r²SCAN predicts that a neutral tin-on-selenium antisite in AgSn2TeSe3 (R-3m) (28 atoms per supercell, pure elements as reference) has a defect formation enthalpy ΔHf of 1.07 eV.
DFT-LDA gives the (100) surface of TaFeSi (Pnma) (9.2 Å film) (remark: doubtful: it includes the strain energy of another functional's geometry) an E_surf of 3.86 J/m².
HSE gives a neutral tin-on-tantalum antisite in TaSn2 (I4/mcm) (calculated in a cell of 24 atoms) an electronic DOS in a window of about ±0.4 eV centered on the Fermi energy of 0.443 states/eV per atom.
When Zr5Al3 (I4/mcm) is measured, the formation enthalpy is -384 kJ/mol, or -0.4975 eV/atom (Knudsen effusion). MACE-MPA-0 (machine-learned potential) gives Zr5Al3 (Fmmm) a formation energy from the elements of -0.33 eV/atom.
HISS gives a (110)-oriented surface of SrCO3 (strontium carbonate) (Ama2) (5.4 Å thin film) an ionization potential (IP) of 7.67 eV.
r²SCAN gives copper-site gold (4-fold site) in Y2Cu2O5 (Pnma) (on 1 of 8 sublattice sites) a unit cell dimension a of 6.198 Å, a unit cell dimension b of 11.17 Å, a c of 7.130 Å, an average of the 4 shortest interatomic distances from the doping site of 2.245 Å and a relative change in mean atomic volume of 0.149 %.
r²SCAN predicts that Cr2SbTe6 (P-31m) (remark: not the ground state; without LO-TO splitting) has an ω_max(Γ) of 230 1/cm.
SOGGA gives gold-site copper (11-fold site) in CoAu2In2 (P3m1) (on 1 of 12 sublattice sites) (remark: doubtful: it includes the strain energy of another functional's geometry) a substitution energy of 0.30 eV.
r²SCAN predicts that Be substituting for Al in A15 Nb3Al (Pm-3n) (1 in 8) has an electronic DOS in a window of about ±0.4 eV centered on the Fermi energy of 1.175 states/eV per atom.
PET-OMat-S (machine-learned potential) gives Sn3PbSe2Te2 (Fmm2) a volume per atom of 31.9 Å^3/atom.
BEEF-vdW predicts that BaYMnS4 (P21/m) has an electronic DOS in a window of about ±0.4 eV centered on the Fermi energy of 0.284 states/eV per atom, a spin polarisation in the vicinity of the Fermi level of 99.76 % and a maximum site-projected spin moment of 3.418 μB.
HSE gives Lu substituting for Sr in Sr2MgTeO6 (C2/m) (1 in 6) a calculated largest Eg near the Fermi energy of 3.421 eV and a calculated E_LUMO − E_HOMO of 0.000 eV.
HSE predicts that YRhAu2 (I-4m2) has an electronic DOS in a window of about ±0.2 eV centered on the Fermi energy of 0.281 states/eV per atom and an average vF of 6.904 10⁵ m/s.
DFT-LDA gives TiNb(110) surface (Pm-3m) (9.1 Å thin film) a work function Φ of 4.19 eV.
GGA-PBEsol gives a (100)-oriented surface of InPO4 (indium(III) phosphate) (I-4) (7.8 Å thin film) a conduction band minimum below the vacuum level of 4.93 eV.
PBEsol+DMFT gives WMoGeSi3 (P4/mmm) a long-time d-shell moment in the paramagnet (maximum over sites) of 0.033 μB and a largest instantaneous d-shell moment m_inst of 1.680 μB.
r²SCAN predicts that Ti2Ge(001) surface (I4/mmm) (14.3 Å thin film) has a mean nearest-neighbour distance of 2.611 Å, a film thickness measured between the outermost atomic centers of 11.75 Å and a minimum interatomic distance of 2.599 Å.
optB88-vdW predicts that nickel-site germanium in CuAl2-type Ta2Ni (on 1 of 8 sublattice sites) has an electronic DOS in a window of about ±0.4 eV centered on the Fermi energy of 0.898 states/eV per atom.
r²SCAN predicts that Cs4Pb3GeSb4 (Cm) has a reciprocal of the direction-averaged inverse hole effective mass of 0.293 m_e and an energy of mixing ΔE_mix (reference states: CsGeSb and CsPbSb, both in space group P63mc) of 13.89 meV atom⁻¹.
SCAN predicts that the (11-20) surface of NaRhSe2 (R-3m) (9.4 Å film) (remark: doubtful: the gap is so narrow that the bands may be crossed or inverted) has a calculated band gap of 0.08 eV.
HSE predicts that Zr2PdZn2(100) surface (P4/mbm) (10.0 Å thin film) has a calculated band gap of 0.00 eV.
r2SCAN+rVV10 predicts that aluminum-site gallium in Cu3AlTe4 (P-43m) (on 1 of 4 sublattice sites) has an electronic DOS in a window of about ±0.4 eV centered on the Fermi energy of 0.454 states/eV per atom.
rVV10 predicts that a sheet of WSTe (R3m) (2 layers) (remark: doubtful) has a CBM effective mass of 0.47 m_e.
HSE predicts that FeN4 (iron tetranitride) (P-1) has a maximum site-projected spin moment of 0.002 μB.
DFT-LDA predicts that AgSnInSe3(010) surface (Cmcm) (13.4 Å thin film) (remark: doubtful: it includes the strain energy of another functional's geometry) has an E_surf of 0.29 J/m².
DFT-LDA gives a neutral gallium-on-phosphorus antisite (site 6 of 8) in In4Ga3AlP8 (Pm) (32 atoms per supercell, pure elements as reference) (remark: doubtful: it includes the strain energy of another functional's geometry) a defect formation enthalpy ΔHf of 2.37 eV.
GGA-PBEsol gives tin-site gallium (site 2 of 4) in Sn8GeSi7 (P-4) (on 1 of 16 sublattice sites) a substitution energy of 0.00 eV.
r²SCAN predicts that a neutral lithium interstitial defect in SrPdPO5 (C2/c) (calculated in a cell of 32 atoms) has a maximum displacement of a host atom from its unrelaxed position of 0.168 Å.
GAM gives TaMo3Rh2Co2 (Fmm2) an electronic DOS in a window of about ±0.4 eV centered on the Fermi energy of 0.915 states/eV per atom and an energy of mixing ΔE_mix (reference states: Mo2RhCo and Ta2RhCo, both in space group Pmmm) of -4.770 meV atom⁻¹.
HSE predicts that a neutral Au vacancy (next to 8 Au, 1 Ba and 5 Pd) in BaPd5Au7 (C2) (26-atom cell, from the pure elements) (remark: doubtful: it includes the strain energy of another functional's geometry) has a defect formation enthalpy ΔHf of 0.85 eV.
r²SCAN predicts that the (001) surface of Au5Ag2In3 (C2/c) (10.3 Å film) (remark: doubtful: the cells may differ in a second way, such as a distortion that only some of them made, so their differences needn't come from the stated change) has a mean nearest-neighbour distance of 2.774 Å and a minimum interatomic distance of 2.718 Å.
GGA-PBEsol predicts that RbAgHgTe2(100) surface (C2/m) (13.7 Å thin film) has a conduction band minimum below the vacuum level of 3.58 eV.